- Co4Ge4Mg3 (Immm, orthorhombic): r²SCAN largest local moment 1.40 Bohr magnetons, spontaneous magnetization 0.00 T, abs(P(EF)) 0.0 %, energy of the lowest non-ferromagnetic order relative to the ferromagnetic state -37 meV per magnetic atom
- manganese metavanadate (P4_2/mnm, tetragonal): r2SCAN+U largest local moment 2.77 Bohr magnetons, spontaneous magnetization 0.67 T, energy of the lowest non-ferromagnetic order relative to the ferromagnetic state 16 meV per magnetic atom
- Cr7O12 (P1, triclinic): r2SCAN+U (remark: the magnetic order is undecided) largest local moment 2.46 Bohr magnetons, spontaneous magnetization 1.11 T, abs(P(EF)) 100 %, energy of the lowest non-ferromagnetic order relative to the ferromagnetic state 3.4 meV per magnetic atom
- GdFeO3-type bismuth nickelate: r²SCAN largest local moment 0.99 Bohr magnetons, spontaneous magnetization 0.21 T, abs(P(EF)) 79 %, energy of the lowest non-ferromagnetic order relative to the ferromagnetic state 33 meV per magnetic atom [measured: BiNiO3 (P-1): ordered moment 1.76 μB (for Ni, 5 K, neutron powder diffraction)]
- Mn4OS3 (R3m, rhombohedral): PBE largest local moment 3.55 Bohr magnetons, spontaneous magnetization 0.73 T
- K6Mn6Ni5O23 (P1, triclinic): r2SCAN+U (remark: the magnetic order is undecided) largest local moment 2.65 Bohr magnetons, spontaneous magnetization 0.00 T, energy of the lowest non-ferromagnetic order relative to the ferromagnetic state -3 meV per magnetic atom
- Co4GaNb2Sn (R-3m, rhombohedral): PBE largest local moment 1.12 Bohr magnetons, spontaneous magnetization 0.46 T, abs(P(EF)) 53 %, energy of the lowest non-ferromagnetic order relative to the ferromagnetic state 13 meV per magnetic atom
- BiFeO5Si (C2/c, monoclinic): r²SCAN largest local moment 3.76 Bohr magnetons, spontaneous magnetization 0.00 T, energy of the lowest non-ferromagnetic order relative to the ferromagnetic state -159 meV per magnetic atom
- Ca3ZnN4 (P4/mmm): r²SCAN largest local moment 0.26 Bohr magnetons, spontaneous magnetization 0.00 T, abs(P(EF)) 0.0 %, energy of the lowest non-ferromagnetic order relative to the ferromagnetic state -44 meV per magnetic atom
- N2NiZr2 (I4/mmm, tetragonal): r²SCAN (remark: the magnetic order is undecided) largest local moment 1.06 Bohr magnetons, spontaneous magnetization 0.05 T, abs(P(EF)) 19 %, energy of the lowest non-ferromagnetic order relative to the ferromagnetic state -1 meV per magnetic atom
- Mn2NiS3 (P6_3/mcm, hexagonal): r²SCAN largest local moment 4.24 Bohr magnetons, spontaneous magnetization 0.00 T, energy of the lowest non-ferromagnetic order relative to the ferromagnetic state -20 meV per magnetic atom
- K2Lu2MnO5 (R3m, rhombohedral): r²SCAN largest local moment 3.90 Bohr magnetons, energy of the lowest non-ferromagnetic order relative to the ferromagnetic state -184 meV per magnetic atom
- Fe3(AsO4)2(OH)2 (P-1): r2SCAN+U largest local moment 3.96 Bohr magnetons, spontaneous magnetization 0.00 T, energy of the lowest non-ferromagnetic order relative to the ferromagnetic state -19 meV per magnetic atom
- Li4O5Os (P-1, triclinic): r²SCAN largest local moment 0.75 Bohr magnetons, spontaneous magnetization 0.00 T, energy of the lowest non-ferromagnetic order relative to the ferromagnetic state -40.5 meV per magnetic atom
- MnFeVO6 (P-421m): r2SCAN+U largest local moment 3.90 Bohr magnetons, spontaneous magnetization 0.00 T, energy of the lowest non-ferromagnetic order relative to the ferromagnetic state -51.2 meV per magnetic atom
- Bi2O5V (Imm2, orthorhombic): r2SCAN+U largest local moment 0.67 Bohr magnetons, spontaneous magnetization 0.00 T, energy of the lowest non-ferromagnetic order relative to the ferromagnetic state -24 meV per magnetic atom
- MnRh5Sc2Ti2 (R-3m, rhombohedral): r²SCAN largest local moment 4.15 Bohr magnetons, spontaneous magnetization 0.39 T, abs(P(EF)) 3 %, energy of the lowest non-ferromagnetic order relative to the ferromagnetic state 9 meV per magnetic atom
- CsF3V (R-3m, rhombohedral): r2SCAN+rVV10 largest local moment 2.27 Bohr magnetons, spontaneous magnetization 0.00 T, energy of the lowest non-ferromagnetic order relative to the ferromagnetic state -82 meV per magnetic atom
- Cu2I4Mn (I-42m, tetragonal): r2SCAN+U+rVV10 largest local moment 4.50 Bohr magnetons, spontaneous magnetization 0.00 T, energy of the lowest non-ferromagnetic order relative to the ferromagnetic state -1 meV per magnetic atom
- ZrCrB4 (P6/mmm): r²SCAN largest local moment 2.13 Bohr magnetons, spontaneous magnetization 0.45 T, abs(P(EF)) 56 %, energy of the lowest non-ferromagnetic order relative to the ferromagnetic state 31 meV per magnetic atom
- CrO5RuSr2 (I4mm, tetragonal): r²SCAN largest local moment 2.03 Bohr magnetons, spontaneous magnetization 0.00 T, abs(P(EF)) 100 %
- BaCo2KO4 (I-4, tetragonal): r2SCAN+U largest local moment 2.79 Bohr magnetons, spontaneous magnetization 0.10 T, energy of the lowest non-ferromagnetic order relative to the ferromagnetic state -117 meV per magnetic atom
- Ag2NiO2 (P-3m1, trigonal): PBEsol largest local moment 0.40 Bohr magnetons, spontaneous magnetization 0.00 T, abs(P(EF)) 0.0 %, energy of the lowest non-ferromagnetic order relative to the ferromagnetic state -6 meV per magnetic atom
- Ag2Co2Se5Sn (C2, monoclinic): r²SCAN largest local moment 2.25 Bohr magnetons, spontaneous magnetization 0.00 T, energy of the lowest non-ferromagnetic order relative to the ferromagnetic state -99 meV per magnetic atom